{"compound": "YCuS2", "space_group": "P-42_1m", "method": "CAM-B3LYP+SOC", "calculated Eg [eV]": 5.14}
{"compound": "CaCdAsH", "space_group": "P6_3mc", "method": "PBEsol", "incompressibility [GPa]": 51}
{"compound": "ordered Sc0.5Ga0.5N", "space_group": "P-3m1", "method": "PBEsol0", "calculated minimum vertical band gap [eV]": 2.706}
{"compound": "Ca2AgAuCu2Si4", "space_group": "C222", "method": "r2SCAN", "calculated density [g/cm³]": 5.915, "⟨dNN⟩ [Å]": 2.555, "unit-cell parameter a [Å]": 5.880, "length of lattice vector b [Å]": 10.15, "c lattice constant [Å]": 5.876, "average bond length from Ag to its 4 closest atoms [Å]": 2.505}
{"compound": "CaBiAsO6", "space_group": "P312", "system": "-0.5% biaxial strain in the (11-20) plane", "method": "r2SCAN", "remark": "without LO-TO splitting", "highest phonon wavenumber at q = 0 (without LO–TO splitting) [cm^-1]": 667}
{"compound": "AuAg2In", "space_group": "I4/mmm", "method": "optB86b-vdW", "atomic volume [Å³ per atom]": 18.3}
{"compound": "InB3As2SbP", "space_group": "Pm", "method": "HISS", "calculated Eg [eV]": 0.00}
{"compound": "Ba2SrSc", "space_group": "P4mm", "method": "OFR2", "electronic density of states near the Fermi level (within about 0.2 eV) [states/eV per atom]": 1.508, "Fermi velocity averaged over the Fermi surface [10⁵ m/s]": 1.898}
{"compound": "TlTaF6", "space_group": "Fm-3m", "method": "SevenNet-l3i5 (machine-learned potential)", "lowest optical phonon frequency at Γ (imaginary shown as negative) [cm^-1]": -31.12}
{"compound": "NaLi3Se2", "space_group": "P-4m2", "method": "r2SCAN", "hole effective mass (harmonic mean over directions) [m₀]": 0.736}
{"compound": "Ba6BiSb2Br3", "space_group": "C2/m", "method": "r2SCAN", "E_f [eV atom⁻¹]": -1.82}
{"compound": "PtNiGeSi", "space_group": "Pmc21", "method": "PBEsol", "incompressibility [GPa]": 172}
{"compound": "Fe2CoSn", "space_group": "F-43m", "method": "r2SCAN", "calculated density [g/cm³]": 9.022, "⟨dNN⟩ [Å]": 2.586, "unit-cell parameter a [Å]": 5.972, "⟨dNN⟩ (Sn site, 8-fold coordination) [Å]": 2.586}
{"compound": "cubic double perovskite Sr2MnTeO6", "method": "r2SCAN", "remark": "not the ground state", "E_f [eV atom⁻¹]": -2.31}
{"compound": "MnPt2", "space_group": "Immm", "method": "PBEsol", "remark": "not the ground state; without LO-TO splitting", "highest phonon wavenumber at q = 0 (without LO–TO splitting) [cm^-1]": 226}
{"compound": "zircon-type ScVO4", "space_group": "I41/amd", "system": "at 2 GPa", "experimental value": "ScVO4 (I41/amd) at ambient pressure: volume 11.72 Å³/atom (diffraction)", "method": "HSE06", "atomic volume [Å³ per atom]": 11.5}